Calculations on ZrHfSeS5 [Pm, No. 6] with PBE+D3(BJ) yield a volume of 20.6 Å³/atom.
With PBE, we obtain for InScCdSe4 [P222, No. 16] (remark: doubtful) a static permittivity of 11.0.
With r2SCAN, we obtain for Zr2HfCN2 [Immm, No. 71] a density of states within about 0.4 eV of the Fermi level of 0.246 states/eV per atom.
With SevenNet-0 (machine-learned potential), we obtain for a (11-20)-oriented surface of AuScGe [P63mc, No. 186] (6.5 Å thick film) a surface energy of 0.85 J/m2.
Calculations on AlZnSc2 [Fm-3m, No. 225] with PBE yield a density of states within about 0.4 eV of the Fermi level of 0.625 states/eV per atom.
With PBEsol, we obtain for the (110) surface of ZrSSe [Imma] (10.7 Å film) a calculated band gap of 0.55 eV. Experimentally, bulk ZrSSe (alloy, P-3m1) has a band gap of 1.32 eV (optical absorption).
With PBE+rVV10L, we obtain for AlScO3 [R3c, No. 161] an energy of formation of -3.31 eV/atom.
Calculations on a (010)-oriented surface of ZnSiS3 [Cc, No. 9] (16.7 Å thick film) with PBE yield an electron affinity of 4.24 eV.
With r2SCAN, we obtain for InGaO3 [R-3, No. 148] an elastic constant C44 of 73.93 GPa, a Poisson's ratio (Hill average) of 0.323, a longitudinal speed of sound in a polycrystal of 6.680 km/s, a transverse speed of sound in a polycrystal of 3.413 km/s and an elastic Debye temperature of 510.0 K.
With PBE, we obtain for a N-on-S substitution in PdSeS [P21/c, No. 14] (substituted fraction x = 1/8) (remark: doubtful: the moment doesn't fit the electron count, so bands are partly filled on this k-mesh) a net spin moment of the cell of 0.734 μB and a largest spin moment on one atom of 0.397 μB.
With PBE+D3(BJ), we obtain for an As-on-S substitution in MoTaS2Se2 [P-6m2, No. 187] (substituted fraction x = 1/8) a substitution energy of 1.59 eV.
Calculations on neutral C on the Si site (site 1 of 3) in SnSi3CGe3 [P3m1, No. 156] (simulation box of 32 atoms) with PBEsol yield a mean outward shift of the defect site's first shell of neighbours of -0.263 Å and a largest shift of a host atom of 0.299 Å.
Calculations on a B-on-C substitution in Hf2CN [P-1, No. 2] (substituted fraction x = 1/8) with PBE yield a density of states within about 0.4 eV of the Fermi level of 0.222 states/eV per atom.
With HSEsol, we obtain for a neutral As vacancy in Li3As [Fm-3m, No. 225] (simulation box of 64 atoms) a calculated gap between filled and empty levels of 0.000 eV and a largest spin moment on one atom of 0.009 μB.
With PBEsol, we obtain for a slab model of the (111) surface of Ga6MnLa2 (~10 Å thick, indexed on the ordered crystal's axes, outermost Ga replaced by Cd) a net moment of 0.32 μB/atom.
With r2SCAN, we obtain for a (100)-oriented surface of Cs2S3 [Cmc21, No. 36] (15.1 Å thick film) a mean distance to the nearest neighbour of 2.626 Å, a distance between the film's outermost nuclei of 14.67 Å and a shortest distance between two atoms of 2.059 Å.